Formula, Symmetry, Case, Theory, Remark, Result, measured
HfPd5, Cmmm, -, GGA-PBEsol, -, intrinsic (phonon-limited) resistivity along the easy transport direction at 300 K 6.20 μΩ-cm; electrical resistivity anisotropy ratio (max/min) 1.43; phonon contribution to the electrical resistivity at 77 K (Ziman formula) 1.13 μΩ-cm; phonon-limited temperature coefficient of resistivity α (300 K) 0.358 % per K; Drude scattering time τ at 300 K 39.8 fs; unscreened plasma energy ħω_p calculated with the PBEsol functional 4.20 eV, -
KCo4Sb12, Im-3, -, r²SCAN, -, net magnetic moment μ 0.06 μB per atom, -
orthorhombic ZnNi5Fe4, "Pmmm, orthorhombic", -, r²SCAN, -, formation enthalpy -0.11 eV/atom, -
tetragonal Zr3Si, "P42/n, tetragonal", -, r²SCAN, -, compression modulus 117 GPa, -
Ca5CuPb3, P63/mcm, -, r²SCAN, -, net magnetic moment μ 0.00 μB per atom, -
monoclinic NbCaO4, "P21/c, monoclinic", -, HSE, without LO-TO splitting, highest optical phonon frequency at Γ 956 cm^-1, -
monoclinic Au3PbO6, "C2/m, monoclinic", -, r²SCAN, the magnetic order is undecided, net magnetic moment μ 0.00 μB per atom, -
cubic distrontium silicide, "Fm-3m, cubic", -, HSE, -, computed Eg^dir 0.77 eV, -
Cs2CoSiO4, Cmc21, -, r²SCAN+U, -, net magnetic moment μ 0.00 μB per atom, -
orthorhombic Sc2SeO6, "P212121, orthorhombic", -, r²SCAN, -, compression modulus 173 GPa, -
TiTa6Nb2, P-3m1, (01-13) surface, r²SCAN, -, surface energy 2.43 J/m2, -
cubic AlIn3P4, "P-43m, cubic", -, HSE, -, computed Eg^dir 2.01 eV, "AlIn3P4 (alloy, P63mc): band gap 2.05 eV (nanostructure, 300 K, cathodoluminescence)"
PTeS3, P21/m, -, r²SCAN+rVV10, -, net magnetic moment μ 0.00 μB per atom, -
double perovskite UNiSr2O6, -, (1 0 -1) slab, r²SCAN+U, -, surface energy 1.05 J/m2, -
bridgmanite (magnesium metasilicate), "Pnma, orthorhombic", -, Boltzmann equation in r²SCAN, -, "off-diagonal fraction κOD/κL at 300 K (BTE, r2SCAN) 5.32 %; lattice thermal conductivity anisotropy ratio κ_max/κ_min at 300 K (BTE, r2SCAN) 1.08; smallest eigenvalue of the κL tensor at 300 K (r2SCAN-BTE) 14.89 W/(m·K); r2SCAN BTE mode-averaged phonon linewidth normalized by frequency at 300 K 1.17 %; r2SCAN direction-averaged lattice thermal conductivity κL at 300 K 15.65 W/(m·K)", "thermal conductivity 5.1 W/(m K) (perovskite, 300 K, dense body)"
orthorhombic Co5MoTi6, "Immm, orthorhombic", -, r²SCAN, -, density ρ 6.86 g/cc; formation energy ΔEcp relative to the most competing phases 11 meV per atom; cohesive energy 5.11 eV/atom; DOS(EF) 0.50 per eV per atom, -